Computed values

Formula  Space group  Case  Functional  Remark  Result  experiment
Mg₂Zn₃Se₂Te₃  R3m, rhombohedral  -  PET-OMAD-S (machine-learned potential)  without LO-TO splitting  highest-frequency Γ mode without LO–TO splitting 312 1/cm  -
PtPdMn₂  P4mm, tetragonal  -  GGA-PBE  not the ground state; doubtful  average nearest-neighbor distance ⟨dNN⟩ 2.609 Å; lattice constant c 7.071 Å  -
GeSi₂  Cm, monoclinic  -1% [010] uniaxial strain  GFN1-xTB (tight binding)  -  calculated band gap Eg 0.28 eV  -
Ni₂NCl  P3m1, trigonal  -  PET-OMat-S (machine-learned potential)  -  wavenumber of the lowest-lying optical phonon at the Brillouin zone centre (negative if imaginary) -59.99 1/cm  -
PbCdSSe  Pmm2  -  PET-OMat-S (machine-learned potential)  -  ΔEf -0.47 eV atom⁻¹  -
HfZr2In  Fm-3m  -  PET-OMat-S (machine-learned potential)  -  C11 90.56 GPa; C12 96.34 GPa; C44 51.01 GPa  -
GaNbO4  Pmc21  +2.25% shear strain between [100] and [010]  GGA-PBEsol  -  hole conductivity effective mass (directional harmonic mean) 3.759 m_0; E_strained − E_unstrained 0.846 meV per atom; stress in shear 0.786 GPa  -
Mo₃CrCN₃  Pm, monoclinic  -  GGA-PBEsol  -  d_min(Mo–first shell) 2.095 Å; longest center-to-vertex distance in the Mo coordination polyhedron 2.181 Å  -
InSc3O6  Cm  -  GGA-PBE  -  calculated smallest direct gap 3.590 eV  -
Li₂PbGeS₄  I-4, tetragonal  (001) plane strained biaxially by -1%  GGA-PBEsol  -  a-axis length 5.701 Å; lattice constant c 11.61 Å; ρ_calc 3.715 g/cm^3; average nearest-neighbor distance ⟨dNN⟩ 2.367 Å; d_min(Li–first shell) 2.433 Å; longest center-to-vertex distance in the Li coordination polyhedron 2.535 Å  unstrained Li2PbGeS4 (tetragonal, I-42m): density = 4.244 g/cm³ (173 K, calculated from X-ray cell)
LaAgO3  R-3c  started as R3c  GGA-PBEsol  -  structural energy difference relative to the R-3c form 0.00 meV per atom  -
fluorite CdF2  Fm-3m  -  HSE  -  calculated band gap Eg 4.55 eV  band gap = 8.0 eV (cubic fluorite)
Zr₃N₄  I-43d, cubic  -  GGA-PBE  -  calculated band gap Eg 1.53 eV  Zr3N4 (cubic Th3P4 type, I-43d): band gap = 1.6 eV (direct; spectroscopy combined with theory, soft X-ray spectroscopy)
ordered Sn₀.₆₂₅Ge₀.₃₇₅  P-43m, cubic  (001) plane strained biaxially by -2.4%  GGA-PBEsol  -  average volume per atom 29.3 Å³/atom  -
ferroselite (FeSe₂)  -  -  HSE03  -  calculated smallest direct gap 1.877 eV  -
LiBiZr₂O₆  R3, rhombohedral  -  SevenNet-0 (machine-learned potential)  -  ΔEf -2.60 eV atom⁻¹  -
hcp Cu  -  -  PET-MAD-S 1.6 (machine-learned potential)  -  arithmetic mean of the Voigt and Reuss shear moduli 48.73 GPa; VRH Young's modulus 130.8 GPa; C11 211.1 GPa; C12 117.7 GPa; C13 82.77 GPa; C33 252.7 GPa  Cu (Fm-3m): shear modulus = 46 GPa (298 K, annealed); Cu (fcc, Fm-3m): Young's modulus = 124 GPa
Co₃Cu₄Al₅  Cmm2, orthorhombic  -  GGA-PBEsol  -  ρ_calc 6.127 g/cm^3; average nearest-neighbor distance ⟨dNN⟩ 2.342 Å; a-axis length 4.589 Å; length of lattice vector b 8.242 Å; lattice constant c 8.110 Å; average distance from the Co site to the atoms in its nearest-neighbour shell 2.758 Å  -
Zn₂GeSiN₄  P2₁, monoclinic  (001) plane strained biaxially by +3%  GGA-PBEsol  -  E_strained − E_unstrained 22.54 meV per atom; mean in-plane normal stress in the tension-positive convention 11.00 GPa  -
TiSnSe4  I-4m2  -  GGA-PBEsol  -  average volume per atom 27.5 Å³/atom  -
tausonite (SrTiO₃)  -  -3% [001] uniaxial strain, lateral dimensions fixed  DFT-LDA  without LO-TO splitting  highest-frequency Γ mode without LO–TO splitting 645 1/cm  unstrained SrTiO3 (cubic perovskite, Pm-3m): highest zone-centre phonon = 546 cm⁻¹ (earlier experimental reports)
In2Ga2PBi3  Pmm2  on the lattice of In2Al2PBi3  PBE+D3(BJ)  -  calculated band gap Eg 0.00 eV  -
Cs₄HfPbCl₁₂  R-3m, rhombohedral  -  GGA-PBEsol  -  ΔEf -1.77 eV atom⁻¹  -
ordered PtS₀.₅Se₁.₅  -  2D sheet  GGA-PBEsol  -  a-axis length 3.655 Å; length of lattice vector b 6.333 Å; average nearest-neighbor distance ⟨dNN⟩ 2.441 Å; geometric thickness (center to center of the outermost atoms) 2.670 Å; d_min(S–first shell) 2.387 Å; longest center-to-vertex distance in the S coordination polyhedron 2.402 Å  -
YSc₂N₃  Immm, orthorhombic  +1% [100] uniaxial strain  r²SCAN  -  E_strained − E_unstrained 1.289 meV per atom; σ_uniaxial (tensile > 0) 3.520 GPa  -
SrPb₃  Pm-3m, cubic  (001) plane strained biaxially by -3%  GGA-PBEsol  -  average volume per atom 29.2 Å³/atom  unstrained SrPb3 (P4/mmm): volume = 30.84 Å³/atom (diffraction)
EuPt₂In₆Al  I4/mmm, tetragonal  -  PBE+U  -  average volume per atom 23.6 Å³/atom  -
Zn₂AsBr  R-3m, rhombohedral  -  GGA-PBE  -  wavenumber of the lowest-lying optical phonon at the Brillouin zone centre (negative if imaginary) -32.73 1/cm  -
tetragonal HfO₂  -  -  GGA-PBEsol  doubtful  hole conductivity effective mass (directional harmonic mean) 1.253 m_0  -
CrTi₂HfN₄  Pmmm, orthorhombic  -  GGA-PBE  -  density of states N(E) averaged over approximately EF ± 0.2 eV 0.392 states/eV per atom; DOS spin polarization near EF -5.59 %; largest local magnetic moment (spin contribution) 1.969 Bohr magnetons  -
NbReS4  P-3m1  -  BLYP  doubtful: the smearing may have much effect on the result  total magnetic moment per atom 0.00 μB/atom  -
SnSiGe₂O₈  P-1, triclinic  (001) plane strained biaxially by +0.5%  r²SCAN  -  longest center-to-vertex distance in the Si coordination polyhedron 1.844 Å; (001) out-of-plane strain -0.340 %  -